Computed values

## Li2AuF5 [Cmcm]
SevenNet-l3i5+D3(BJ) (machine-learned potential) results
remark: doubtful: it relaxed to a cell whose proportions differ from the given one's by over 8%
E_form: -1.99 eV atom⁻¹

## Sc3GaH12 [R-3m]
SevenNet-0 (machine-learned potential) results
VRH shear modulus G: 8.51 GPa
Young's modulus (Voigt–Reuss–Hill average): 22.26 GPa
C11: 40.52 GPa
C12: 10.07 GPa
C13: 2.92 GPa
C33: 62.35 GPa

## cubic aluminum trifluoride
r2SCAN results
remark: doubtful
directional harmonic mean hole mass ⟨1/mh*⟩⁻¹: 2.586 mₑ

## nickel disilicide (NiSi2) [#140]
PET-OMat-S (machine-learned potential) results
E_form: -0.23 eV atom⁻¹
expt.: NiSi2 (Fm-3m): formation enthalpy = -86.5 kJ/mol (298 K)

## Sr2TiSnO6 [#87], [001] axis strained uniaxially by +1.5%
LDA results
E(ε) − E(0): 2.214 meV/atom
uniaxial stress (tension positive): 3.781 GPa

## calcium lanthanum sulphide (CaLa2S4) [#122], biaxial ε∥ = +1%, (001) plane
PBEsol results
electron band mass: 0.56 mₑ

## Mn2Fe2N [Cmmm], -2.25% uniaxial strain along [001]
PBEsol results
distance from Mn to its farthest first-shell neighbor: 1.928 Å
average strain perpendicular to the loading direction: 0.494 %

## CdSn5O6, nanosheet
PBE results
remark: doubtful
electron affinity: 3.62 eV

## RbKZn2F6 [#123]
SevenNet-l3i5 (machine-learned potential) results
C44: 33.25 GPa
Poisson's ratio νH in the Hill approximation: 0.289
longitudinal sound speed in the polycrystalline material: 5.215 km/s
vt (polycrystal): 2.841 km/s
Debye characteristic temperature from elastic data: 388.2 K

## AlB7P8 [Pmm2], at 4 GPa
r²SCAN+D3(BJ) results
distance from B to its farthest first-shell neighbor: 1.904 Å
volume strain εV: -10.67 %

## titanium orthosilicate (TiSiO4) [#69]
PBE+U results
directional harmonic mean hole mass ⟨1/mh*⟩⁻¹: 1.528 mₑ

## PdBi [#194]
PBEsol results
mean atomic volume: 22.1 A^3/atom
expt.: volume = 22.04 Å³/atom (diffraction)

## In3GaNAs3 [#25]
PBEsol results
remark: without LO-TO splitting
ω_max(Γ): 388 cm-1

## lithium selenate (Li2SeO4) [#63]
MACE-MPA-0 (machine-learned potential) results
incompressibility: 54 GPa

## Na3H6TaO7 [#146], +2.4% (0001) biaxial strain, out-of-plane dimension fixed
PBE results
calculated minimum direct band gap: 4.470 eV

## Al2Mn [#225]
PBEsol results
DOS within ~0.2 eV of EF: 0.790 states/eV per atom
Fermi velocity averaged over the Fermi surface: 4.406 10⁵ m/s
electron spin polarization in an energy window around EF: -36.49 %
VRH shear modulus G: 30.09 GPa
Young's modulus (Voigt–Reuss–Hill average): 80.49 GPa
C11: 116.3 GPa

## PbRuSe4 [#65]
PBE results
mass per unit volume: 6.418 g cm⁻³
mean distance to the closest neighbouring atom: 2.546 Å
cell parameter a: 8.878 Å
b-axis length: 8.959 Å
c: 4.061 Å
average first-shell bond length around the Se site: 2.728 Å

## Hg4SSeTe2 [#160]
Stillinger-Weber (force field) results
remark: without LO-TO splitting
ω_max(Γ): 323 cm-1

## Nb2ZrPdSi4 [Pm]
rev-vdW-DF2 results
mean atomic volume: 16.2 A^3/atom

## InGaZnO4 [R3m], +2.4% biaxial strain in the (0001) plane
PET-OMAD-S (machine-learned potential) results
E(ε) − E(0): 10.31 meV/atom
mean biaxial stress (tension positive): 5.611 GPa

## LaVRe2Si [#12]
PBE results
E_form: -0.09 eV atom⁻¹

## Ni3Al4 [#12]
PBEsol results
DOS within ~0.2 eV of EF: 0.499 states/eV per atom

## BaCdSi2 [#38]
SevenNet-0 (machine-learned potential) results
remark: doubtful: it relaxed to a cell whose proportions differ from the given one's by over 8%
mean atomic volume: 26.2 A^3/atom

## TlCrS2O8 [#150]
PBE+U results
cell parameter a: 5.150 Å
c: 8.312 Å